DFT results

| crystal | symmetry | system | functional | remark | result | measured |
|---|---|---|---|---|---|---|
| Ba₂FeCrO₅ | Pmma | - | r²SCAN+U | - | energy of formation -2.5 eV/atom | - |
| CuBS2 | P-42m | - | r²SCAN | - | calculated band gap 1.0 eV | CuBS2 (I-42d): band gap 3.61 eV (powder, UV-Vis diffuse reflectance) |
| aurous oxide in the cuprite structure | - | spin-unpolarized | r²SCAN | - | density 12.88 g/cm³; cohesive energy 3.17 eV/atom | - |
| MgBe₂(CN₂)₃(11-20) surface | P-3c1 | - | r²SCAN | - | surface energy 0.8 J/m2 | - |
| Ti3Mn4Ru2Ge3 | I4/mmm | - | r²SCAN | - | density 7.82 g/cm³; energy above competing phases 152 meV/atom; cohesive energy 4.66 eV/atom; states at Fermi level 0.45 per eV per atom | - |
| La₂TcC₂ | Pnma | - | r²SCAN | - | shear modulus 45 GPa; Young's modulus 115 GPa | - |
| ordered Sn₀.₇Ge₀.₃ | P1 | - | r²SCAN | - | volume 31 Å³/atom | - |
| Mg2MoO4 | Fd-3m | - | r²SCAN, at 300 K with vibrations | - | volume at 300 K with vibrations by r2SCAN 11.16 Å³ per atom | - |
| LiNbFe2P2 | Pmma | element: Nb | r²SCAN | - | field gradient Vzz at Nb -6.50 10²¹ V/m²; asymmetry η of the gradient at Nb 0.94; quadrupole coupling of ⁹³Nb 50.32 MHz; frequency of ⁹³Nb's highest NQR line 7.75 MHz | - |
| SrAg₂SnO₄ | Pc | - | r²SCAN | - | density 6.71 g/cm³; energy above competing phases 61 meV/atom; cohesive energy 4.31 eV/atom; states at Fermi level 0.08 per eV per atom | - |
| ordered LaFeGe₀.₅Si₁.₅ | Amm2 | - | r²SCAN | - | energy of formation -0.6 eV/atom | - |
| Y₅Si₂ | C2/m | - | r²SCAN | - | energy of formation -0.6 eV/atom | - |
| K₂VO(SeO₄)₂ | Cc | - | r²SCAN+U+rVV10 | the magnetic order is undecided | net moment 0.1 μB/atom | - |
| SrLaMo | P4/nmm | - | r²SCAN | the magnetic order is undecided | largest atomic moment 0.24 μB; magnetisation 0.01 T; size of the spin polarisation at Fermi level 6 %; lead of parallel spins over the best other order 0.0 meV per magnetic atom | - |
| CaRuSb2Te6 | Pm | - | r²SCAN | - | volume 31 Å³/atom | - |
| Fe₂O₃ (diiron trioxide) | P-31c | - | r²SCAN+U | - | calculated band gap 1.9 eV | Fe2O3 (R-3c): band gap 2.3 eV |
| La₂SnO₄ | P2₁2₁2₁ | - | r²SCAN+rVV10 | - | calculated least direct gap 2.46 eV | - |
| GeTeS | P-4 | - | r²SCAN+rVV10 | - | energy of formation -0.2 eV/atom | - |
| U₂Os₃Ir | P6₃/mmc | - | r²SCAN | - | largest atomic moment 1.92 μB; magnetisation 0.41 T; size of the spin polarisation at Fermi level 31 %; lead of parallel spins over the best other order 31 meV per magnetic atom | - |
| Zn₃Fe₂GeS₈ | Pc | - | HSE06 | - | largest atomic moment 3.73 μB; magnetisation 0.00 T; lead of parallel spins over the best other order -333 meV per magnetic atom | - |
| Fe₄AlGeO₈ | P2₁ | - | r²SCAN | - | density 5.20 g/cm³; cohesive energy 5.35 eV/atom | - |
| HgW₆O₁₈ | Pmc2₁ | - | HSE06 | - | calculated band gap with spin-orbit coupling 0.72 eV; density 7.28 g/cm³; energy above competing phases 29 meV/atom | - |
| K₃Mn₅Al₂Ge₂O₁₈ | P2₁ | - | r²SCAN+rVV10 | - | shear modulus 40 GPa; Young's modulus 101 GPa | - |
| double perovskite Ba₂CaMoO₆ | - | - | HSE06 | - | calculated band gap 3.5 eV | - |